| crystal | space group | system | expt. | theory | remark | result |
|---|---|---|---|---|---|---|
| HAlO2 | Pmn21 | - | a = 2.83 Å (single crystal, 295 K, single-crystal X-ray diffraction, on the paper's own axes) | DFT-PBEsol | - | unit-cell parameter a 2.841 angstrom; b lattice parameter 4.186 angstrom; lattice parameter c 4.703 angstrom |
| Li2CdPd | Fm-3m | neutral Li vacancy, 32-atom cell, from the pure elements | - | WC | doubtful: it includes the strain energy of another functional's geometry | defect formation energy 1.1 eV |
| Ga4AlP3Sb2 | Cm, no. 8 | - | - | PET-OMAD-S+D3(BJ) (machine-learned potential) | - | formation enthalpy -0.2 eV atom⁻¹ |
| zinc-blende iron mononitride | F-43m, no. 216 | (110) facet, thickness t = 7.4 Å | - | DFT-PBEsol | doubtful | theoretical band gap Eg 0.0 eV |
| SrGa2H2 | P-3m1 | (11-20) surface, 4.4 Å film | - | WC | - | electron affinity (EA) 3.0 eV |
| Na2PtH6 | Fm-3m, no. 225 | - | - | DFT (LDA) | - | theoretical maximum gap around the Fermi energy 3.253 eV; theoretical energy of the lowest unoccupied state relative to the highest occupied state 3.253 eV |
| BiSbTe3 | R3m, no. 160 | neutral v_Te (next to 3 Sb), supercell size: 35 atoms | - | HSEsol | - | theoretical maximum gap around the Fermi energy 0.476 eV; theoretical energy of the lowest unoccupied state relative to the highest occupied state 0.476 eV |
| Mo2S3Se | Pm, no. 6 | two-dimensional structure, 2-layer stack | - | SevenNet-l3i5+D3(BJ) (machine-learned potential) | - | energy of cleavage 0.5 J/m2 |
| Sn2Si3GeN8 | Pm, no. 6 | - | - | DFT-PBEsol | - | bulk modulus K 143 GPa |
| corundum-type indium sulfide | - | - | a = 6.561, c = 17.57 Å (diffraction); In2S3 (β, I41/amd): density = 4.63 g/cm³ (300 K) | DFT-PBE | - | unit-cell parameter a 6.663 angstrom; lattice parameter c 17.89 angstrom; ρ_calc 4.721 g cm⁻³; mean nearest-neighbour distance 2.593 angstrom; shortest nearest-neighbor distance 2.593 angstrom |
| NbWMoSi6 | Fmm2, no. 42 | (100) facet, thickness t = 9.1 Å | - | DFT-PBEsol | - | surface energy 2.4 J/m2 |
| ScSbSTe2 | R3m | sheet, 3 layers | - | optB88-vdW | - | theoretical band gap Eg 0.0 eV |
| indium vanadate-III | - | - | - | DFT-PBEsol | - | formation enthalpy -2.1 eV atom⁻¹ |
| Mg2Pb3SnS6 | P3m1, no. 156 | neutral S_i, 36-atom cell, chemical potentials of the pure elements | - | DFT-PBE | - | defect formation energy 1.0 eV |
| potassium bismuth sulfide | R-3m, no. 166 | (11-20) facet, thickness t = 8.3 Å | bulk KBiS2 (alloy, Fm-3m): band gap = 1.23 eV (diffuse reflectance) | DFT-PBE | - | theoretical smallest direct gap 2.100 eV |
| hcp Co | P63/mmc | (0001) surface, 11.9 Å film | Co (β (HCP), P63/mmc): mean surface energy = 2.1 J/m² | PET-OMat-S (machine-learned potential) | - | surface energy 2.1 J/m2 |
| Al3BAs4 | P-43m, no. 215 | - | - | MACE-MPA-0 (machine-learned potential) | - | alloy formation enthalpy from the F-43m parent compounds BAs and AlAs 135.3 meV/atom |
| MnP-type nickel monosilicide | Pnma, no. 62 | - | - | DFT (LDA) | - | DOS near EF (about ±0.2 eV) 0.257 states/eV per atom |
| Cd3Ag2Hg10Te15 | C2, no. 5 | middle dopant–dopant configuration | - | AM05 | doubtful: it includes the strain energy of another functional's geometry | E_int of the pair (< 0 for attraction) 0.077 eV |
| WMoN2 | Pmc21, no. 26 | Nb_Mo, 1 of 8 replaced | - | DFT-PBEsol | - | DOS near EF (about ±0.4 eV) 0.407 states/eV per atom |
| frankdicksonite (barium fluoride) | - | neutral v_F, supercell size: 24 atoms | - | DFT-PBE | - | average outward breathing displacement of the defect's nearest neighbours 0.023 angstrom; maximum displacement of a host atom from its unrelaxed position 0.023 angstrom |
| TlInBi2 | Pmma, no. 51 | (100) facet, thickness t = 7.2 Å | - | DFT-PBEsol | - | mean nearest-neighbour distance 3.355 angstrom; film thickness measured between the outermost atomic centers 5.118 angstrom; shortest nearest-neighbor distance 3.264 angstrom |
| AlGaAs2 | P-4m2, no. 115 | (100) facet, thickness t = 18.3 Å | - | HSE06@PBE | - | theoretical smallest direct gap 1.807 eV |
| KI | Pm-3m | (110) surface, 15.4 Å film | bulk KI (rocksalt, Fm-3m): band gap = 6.0 eV | optB86b-vdW | - | theoretical band gap Eg 2.9 eV |